Computed values

With hybrid DFT (HSE06), we obtain for a two-dimensional (2D) nanosheet of NbCoS₄ (+1% uniaxial strain along the shortest lattice vector) (remark: doubtful: the step to a band edge, which was taken from another method's bands, may not hold here) a calculated Eg of 1.15 eV.
Calculations on PtIrSi₂ (Pmm2, orthorhombic) with PET-OMat-S (machine-learned potential) yield an atomic volume of 14.4 Å^3/atom.
Calculations on wilkmanite (Ni₃Se₄) (+4.5% biaxial (010) strain at constant perpendicular cell length) with LAK yield a DOS near EF (about ±0.2 eV) of 0.644 states/eV per atom.
Calculations on SnTiPbSrO₆ (P4mm, tetragonal) (lattice fixed to that of BaSrTiSnO₆) with DFT-PBEsol (remark: doubtful) yield an electron effective mass of 0.72 m_0.
With SevenNet-0 (machine-learned potential), we obtain for Pb₂Ti₃S₂ (R-3m, rhombohedral) an arithmetic mean of the Voigt and Reuss shear moduli of 28.37 GPa, a Hill-averaged Young's modulus of 74.92 GPa, a c11 of 101.1 GPa, a c12 of 53.50 GPa, a c13 of 43.25 GPa and a c33 of 148.3 GPa.
With DFT-PBE, we obtain for A15 Nb3Ga (Pm-3n) (-3% uniaxial strain along [001]) a DOS near EF (about ±0.2 eV) of 1.419 states/eV per atom, a strain-induced change in total energy of 8.805 meV/atom and a stress along the uniaxial loading direction (positive for tension) of -6.344 GPa.
With DFT-PBEsol, we obtain for Zr₂SrPbO₆ (P4/mmm, tetragonal) a calculated Eg of 3.08 eV.
Calculations on ordered W₀.₅Mo₀.₅S₂ (P-6m2, hexagonal) (under 0.5 GPa) with HSE06@PBE yield a calculated Eg of 1.27 eV. In experiments on W0.5Mo0.5S2 (alloy, P63/mmc) at ambient pressure, the band gap is 1.4 eV (photoluminescence at ambient conditions).
With PET-OMat-S (machine-learned potential), we obtain for MnP-type NiSi (Pnma) (-1% uniaxial strain along [001]) an atomic volume of 12.1 Å^3/atom. As measured, unstrained NiSi (Pnma) has a volume of 12.15 Å³/atom (diffraction).
With DFT (r2SCAN), we obtain for SiO₂ (I4/mmm, tetragonal) ((001) biaxial strain, ε = +1.5%) a unit-cell edge length a of 9.075 Å, a lattice parameter c of 5.163 Å, a ρ of 1.877 g/cc, a mean nearest-neighbour (NN) spacing of 1.609 Å, a distance from oxygen to the closest atom in its first coordination shell of 1.605 Å and a longest O–neighbour distance in the first coordination sphere of 1.617 Å. As measured, unstrained SiO2 (hexagonal quartz-like) has a density of 2.65 g/cm³.
Calculations on InGaS2 (R3m) (-1% biaxial strain in the (0001) plane) with PBE+D3(BJ) yield a minimum optical phonon frequency ω_min at the Γ point (imaginary modes negative) of 56.37 1/cm.
With rigid-ion Morse (force field), we obtain for SnAl₂BaO₆ (Imm2, orthorhombic) (remark: without LO-TO splitting) a top zone-centre optical mode of 853 1/cm.